| crystal | symmetry | case | theory | remark | calculated band-gap energy [eV] | measured |
|---|---|---|---|---|---|---|
| BaTe3 | P-421m | start: r²SCAN | GW (G₀W₀@r2SCAN) | - | 1.7 | - |
| Be2Sn2AsP3 | C2 | - | HSE06 | - | 1.4 | - |
| MgCd2O3 | Cmcm | - | HSE06 | - | 1.7 | - |
| CsTiVF6 | Imma | - | r2SCANh | - | 1.1 | - |
| CaY2Se2S2 | Pnma | - | r2SCAN+rVV10 | - | 1.7 | - |
| CsGdSe4 | P4/nbm | - | HSE06 | - | 1.3 | - |
| Y2SnTe | P4/mmm | - | HSE06 | - | 0.0 | - |
| Au3AsSe4 | Pmn21 | - | HSE06 | - | 0.3 | - |
| SrSeO4 | P21/c | - | HSE06 | - | 6.0 | - |
| Ca2AgSi3 | Fmmm | - | r2SCAN | - | 0.0 | - |
| MgHg3S4 | P-43m | - | HSE06 | - | 1.4 | - |
| NiAsS | P213 | - | r2SCAN | - | 0.0 | - |
| Ba3Ge2Sb4 | P21/c | - | DD-r2SCANH with spin-orbit coupling | - | 1.0 | - |
| ErVO4 | I41/amd | - | HSE06 | 4f levels left out | 4.5 | - |
| zinc-blende GaAs | F-43m | - | HSEsol | - | 1.4 | band gap 1.4 eV (cubic, 298 K) |
| Ca2Pt6Si | P63/mmc | - | r2SCAN | - | 0.0 | - |
| SnP2Se6 | R3 | - | HSE06 | - | 1.2 | - |
| CdSnAsP | I212121 | - | HSE06 | - | 0.7 | - |
| SiSeS | P21/c | - | DD-r2SCANH with spin-orbit coupling | - | 4.2 | - |
| Ba6PtCu | Amm2 | - | r2SCAN | - | 0.0 | - |
| LiSc3Ru2 | P-3m1 | - | r2SCAN | - | 0.0 | - |
| SrZn2As2 | P-3m1 | - | evGW0 | - | 1.3 | - |
| IrSb2 | P21/c | - | HSE06 | - | 0.8 | band gap 0.98 eV (polycrystal, from high-temperature transport measurements) |
| CoAl2Si2 | C2/m | - | r2SCAN | - | 0.0 | - |